First-principles data

Compound, Space group, System, experiment, Functional, Result
ScPtAl, P63/mmc, (10-13) surface, -, r2SCAN meta-GGA, WF 3.58 eV
Zr2Be2Zn, Cmmm, -, -, r2SCAN meta-GGA, ΔEf -0.26 eV per atom
Ti3MoGa2, P-3m1, -, -, DFT (PBEsol), volume per atom 15.2 Å³ per atom
Ba2Sn2Bi, Cmmm, -, -, r²SCAN+rVV10, ratio of the second-largest to the largest principal plasma energy 0.99; α_sol (flat surface) 54 %; visible light transmittance of a film 10 nm thick 29 %; Q_LSP (−ε′/ε″) at 1550 nm 0.00; optical reflectance for 1550 nm light 51 %; reflectance contrast between polarisations at 1550 nm 16 points
Nd5GaTe4, I4/m, -, -, r²SCAN+rVV10, bulk modulus K 61 GPa
Ga2SiS, I-42d, "start: r²SCAN, carriers: holes", -, "G0W0@r²SCAN, with spin-orbit coupling where it matters, averaged at 300 K, over all directions", average effective mass of holes in one-shot GW 0.81 m₀
Sc2Fe3Ir, R-3m, -, -, r2SCAN meta-GGA, bulk modulus K 145 GPa
In2SnSe, I-42d, -, -, HSE06 with spin-orbit coupling, "bandgap calculated using HSE06 with SOC 0.17 eV; signed inversion gap at the HSE06 level (positive if normal, negative if inverted) 0.17 eV"
YPd4, Imma, -, -, "phonons alone in r²SCAN, at 300 K", electron mean free path λ (300 K) 13.1 nm
In2GeS, I-42d, -, -, Boltzmann equation in r²SCAN, "proportion of κL due to wave-like phonon tunnelling at 300 K (Boltzmann equation, r2SCAN) 1.53 %; lattice thermal conductivity anisotropy ratio κ_max/κ_min at 300 K (BTE, r2SCAN) 1.05; lattice thermal conductivity along the least conductive direction at 300 K (BTE, r2SCAN) 7.77 W m⁻¹ K⁻¹; mean relative phonon linewidth at 300 K (BTE, r2SCAN) 1.02 %; orientationally averaged κ_lat at 300 K from r2SCAN 8.02 W m⁻¹ K⁻¹"
Sr2Ge3O8, C2/m, -, -, HSE06 hybrid DFT, ΔEf -2.17 eV per atom
ZrGe2O6, Pbcn, -, -, "r²SCAN, of the electrons alone, at long wavelengths", n_max − n_min 0.057; n 2.112
KCdSb, P4/nmm, -, -, r²SCAN+rVV10, bulk modulus K 27 GPa
YZr4N4, C2/m, spin-orbit: if heavy, -, r²SCAN with the coupling to phonons, "electronic heat capacity coefficient calculated with r2SCAN, after any correction for spin-orbit interaction 16.38 mJ/(mol K²)"
Sr6HfO8, Fm-3m, -, -, r2SCAN meta-GGA, "lattice contribution to the thermal conductivity at 300 K, maximized over direction (Boltzmann equation, r2SCAN functional) 4.84 W m⁻¹ K⁻¹"
low-temperature Mn4Al11, -, "gap: HSE06, wavelength: 365, period: 100, width: 30, height: 150", -, "r²SCAN, with independent particles", Re(ñ) of the film at 365 nm 3.52; extinction coefficient κ of the film at a wavelength of 365 nm 3.12
hafnium indium carbide MAX phase, -, -, -, linear response in r²SCAN, λ 0.17
cubic hafnium pyrovanadate, Pa-3, -, -, "r²SCAN+U with independent particles and r²SCAN+U's gap, at long wavelengths", static birefringence Δn (IPA) 0.000; independent-particle refractive index in the long-wavelength limit 2.05
CrTi2Se4, C2/m, -, -, r2SCAN meta-GGA, volume per atom 20.3 Å³ per atom
bixbyite lanthanum oxide, -, -, -, r²SCAN+rVV10, magnetic moment 0.00 Bohr magnetons per atom
RbScO2, P63/mmc, -, -, "r²SCANh, of the electrons alone, at long wavelengths", n_max − n_min 0.101; n 1.897
Cu2SiSe3, Cc, -, "density 5.15 g/cm³ (β, monoclinic)", HSE06 hybrid DFT, calculated min. direct gap 1.50 eV; calculated Eg (with SOC) 1.46 eV; ρ 5.16 g/cc; decomposition energy (negative if stable) -19 meV/atom
chalcopyrite zinc tin arsenide, I-42d, "temperature: 300, bands: hse06, carriers: electrons, doping: 19", -, "AMSET without the carriers' screening of phonons (r²SCAN's bands fitted to HSE06's, with spin-orbit coupling)", "AMSET-calculated electron mobility μe at 300 K 9890 cm2/V·s; μe (AMSET, 300 K, second-best axis) 9838 cm2/V·s; polar optical phonon (POP) fraction of intrinsic electron scattering at 300 K 95 %; intrinsic electron–polar-phonon scattering rate at 300 K 3.2 per ps; μn from AMSET at 300 K and 10¹⁹ electrons/cm³ 1698 cm2/V·s; AMSET n-type conductivity at 300 K for n = 10¹⁹ cm⁻³ 2721 S/cm"
AgIn2PSe2, I-4m2, -, -, "strained cells' levels (r²SCAN, without spin-orbit coupling)", electron DP constant 4.8 eV
(10-11)-oriented rhombohedral lead metaniobate surface, R3m, -, -, r2SCAN meta-GGA, surface energy σ 0.88 J/m2
lithium orthoniobate, I-43m, -, -, r2SCAN meta-GGA, bulk modulus K 104 GPa
Cd2ZnS3, Imm2, -, -, r²SCAN+rVV10, ρ 4.66 g/cc; decomposition energy (negative if stable) 11 meV/atom; energy of cohesion 3.10 eV per atom
Sc3Pt2In3, P-62m, -, -, r2SCAN meta-GGA, ρ 8.92 g/cc; decomposition energy (negative if stable) -30 meV/atom; energy of cohesion 4.79 eV per atom; electronic density of states at the Fermi level N(EF) 0.56 per eV per atom
germanium telluride, Cmcm, -, GeTe (R3m): bulk modulus 35 GPa (synchrotron powder XRD in a diamond anvil cell), r²SCAN+D4, bulk modulus K 25 GPa
Bi5Se5S2, C2/m, -, -, r²SCAN+rVV10, shear modulus μ 15 GPa; modulus of elasticity in tension 40 GPa
NiAsO3, P1, -, -, r²SCAN+U, calculated band gap Eg 3.16 eV
sulvanite-type copper tantalum telluride, -, -, -, r2SCAN meta-GGA, "lattice thermal conductivity κa at 300 K from r2SCAN BTE calculations 4.37 W m⁻¹ K⁻¹; r2SCAN lattice thermal conductivity κL in the b direction at 300 K from the phonon Boltzmann equation 4.37 W m⁻¹ K⁻¹; phonon thermal conductivity along the c axis at 300 K from r2SCAN Boltzmann transport calculations 4.37 W m⁻¹ K⁻¹; κ-weighted median phonon MFP (r2SCAN, BTE, 300 K) 69.0 nm; mean κ_lat at 300 K with no phonon–isotope scattering (r2SCAN phonon BTE) 4.42 W m⁻¹ K⁻¹; 4ph scattering rate Γ_4ph normalised by the total rate for heat-carrying modes at 300 K (BTE with r2SCAN force constants) 8.0 %"